{"formula": "monoclinic KSbO2", "sg": "No. 15", "xc": "r²SCAN+rVV10", "calculated density [g/cm^3]": 4.43, "energy relative to competing phases [meV per atom]": -34, "E_coh per atom [eV per atom]": 4.05}
{"formula": "Cs2ThCl6", "sg": "P-3m1", "xc": "r²SCAN0", "average volume per atom [Å^3/atom]": 34, "observed": "volume 33.68 Å³/atom (diffraction)"}
{"formula": "rhombohedral ZnBiNa3S4", "sg": "No. 160", "xc": "HSE", "computed direct band gap [eV]": 2.16}
{"formula": "trigonal Li3K4As7Te7O42", "sg": "No. 149", "xc": "r²SCAN+rVV10", "bulk modulus K [GPa]": 77}
{"formula": "monoclinic LiK3SiO4", "sg": "No. 5", "xc": "GGA-PBE", "calculated density [g/cm^3]": 2.38, "energy relative to competing phases [meV per atom]": 16, "E_coh per atom [eV per atom]": 4.47}
{"formula": "rhombohedral Ti4NH3", "sg": "No. 166", "xc": "r²SCAN", "calculated density [g/cm^3]": 4.69, "energy relative to competing phases [meV per atom]": 72, "E_coh per atom [eV per atom]": 4.61, "density of states at the Fermi level [per eV per atom]": 0.69}
{"formula": "orthorhombic ZnPt2K2", "sg": "No. 72", "xc": "GGA-PBE", "computed bandgap [eV]": 0.7}
{"formula": "tetragonal GaV", "sg": "No. 123", "xc": "r²SCAN", "average volume per atom [Å^3/atom]": 14}
{"formula": "orthorhombic HfONH", "sg": "No. 62", "xc": "r²SCANh", "average volume per atom [Å^3/atom]": 9}
{"formula": "monoclinic Ir3MnSi2", "sg": "No. 11", "xc": "r²SCAN", "max. atomic moment [Bohr magnetons]": 3.81, "saturation magnetic polarisation Js [T]": 0.00, "modulus of the electron spin polarization P(EF) [%]": 0.0, "lowest energy among non-FM spin configurations, referenced to FM [meV per magnetic atom]": -31}
{"formula": "trigonal Tc3Nb3Na2Te6", "sg": "No. 144", "xc": "r²SCAN+rVV10", "E_form [eV per atom]": -0.6}
{"formula": "tetragonal GaInAg2Te4", "sg": "No. 82", "xc": "r²SCAN", "total magnetic moment per atom [μB/atom]": 0.0}
{"formula": "monoclinic Pt2BaO4", "sg": "No. 12", "xc": "r²SCAN+rVV10", "total magnetic moment per atom [μB/atom]": 0.0}
{"formula": "CaIr3Ga2", "sg": "P6/mmm", "xc": "r²SCAN", "total magnetic moment per atom [μB/atom]": 0.0}
{"formula": "elpasolite FeKRb2F6", "xc": "GGA-PBE", "E_form [eV per atom]": -2.6}
{"formula": "brownmillerite-type Fe2Sr2O5", "sg": "No. 46", "xc": "GGA-PBE", "max. atomic moment [Bohr magnetons]": 3.52, "saturation magnetic polarisation Js [T]": 0.00, "lowest energy among non-FM spin configurations, referenced to FM [meV per magnetic atom]": -268, "observed": "Fe2Sr2O5 (Pnma): ordered moment 4.5 μB (for Fe, 77 K)"}
{"formula": "orthorhombic Ca3SiO", "sg": "No. 62", "xc": "GGA-PBE", "calculated density [g/cm^3]": 2.59, "energy relative to competing phases [meV per atom]": -16, "E_coh per atom [eV per atom]": 4.16}
{"formula": "orthorhombic CoMnTi", "sg": "No. 74", "xc": "r²SCAN", "total magnetic moment per atom [μB/atom]": 1.0}
{"formula": "CdP2", "sg": "I4122", "xc": "r²SCAN+rVV10", "calculated density [g/cm^3]": 4.38, "energy relative to competing phases [meV per atom]": 10, "E_coh per atom [eV per atom]": 2.97, "observed": "CdP2 (α, Pna21): density 4.19 g/cm³ (single crystal, directly measured density)"}
{"formula": "monoclinic NbCr2O6", "sg": "No. 4", "xc": "r²SCAN+U", "total magnetic moment per atom [μB/atom]": 0.6}
{"formula": "L12 Mg3In", "sg": "Pm-3m", "xc": "the RPA on formation and cohesion (on PBEsol's orbitals)", "RPA cohesive energy [eV per atom]": 1.71}
{"formula": "orthorhombic ferric oxide", "sg": "No. 31", "xc": "r²SCAN+U", "average volume per atom [Å^3/atom]": 11, "observed": "Fe2O3 (R-3c): volume 10.06 Å³/atom (diffraction)"}
{"formula": "hexagonal SnNbTi", "sg": "No. 194", "xc": "r²SCAN", "average volume per atom [Å^3/atom]": 18}
{"formula": "Li2AgAl", "sg": "F-43m", "xc": "GGA-PBE", "average volume per atom [Å^3/atom]": 16, "observed": "volume 16.00 Å³/atom (diffraction)"}
{"formula": "Sr2Sb2O2S3", "sg": "C2", "xc": "r²SCAN", "calculated density [g/cm^3]": 4.52, "energy relative to competing phases [meV per atom]": 1, "E_coh per atom [eV per atom]": 4.29}
{"formula": "trigonal MnNiCs2Cl6", "sg": "No. 164", "xc": "r²SCAN+U+rVV10", "remark": "the magnetic order is undecided", "total magnetic moment per atom [μB/atom]": 0.0}
{"formula": "Co2CrI6", "sg": "Pnnm", "xc": "r²SCAN+U+rVV10", "largest altermagnetic band splitting [eV]": 0.29, "average AM spin splitting [eV]": 0.041, "energy of the lowest non-altermagnetic order relative to the lowest altermagnetic order [meV per magnetic atom]": 10.4}
{"formula": "rhombohedral Cu3Cs3As2", "sg": "No. 166", "xc": "GGA-PBE", "calculated density [g/cm^3]": 4.86, "E_coh per atom [eV per atom]": 2.61}
{"formula": "trigonal AlGeSe", "sg": "No. 164", "xc": "r²SCAN+rVV10", "E_form [eV per atom]": -0.6}
{"formula": "orthorhombic Rh2Al4Cs3F21", "sg": "No. 20", "xc": "r²SCAN+rVV10", "computed bandgap [eV]": 1.4}
{"formula": "monoclinic ZnSr2TeO6", "sg": "No. 14", "xc": "r²SCAN", "bulk modulus K [GPa]": 139}
{"formula": "orthorhombic AuLi3S2", "sg": "No. 72", "xc": "r²SCAN", "G-modulus [GPa]": 21.9, "modulus of elasticity in tension [GPa]": 56}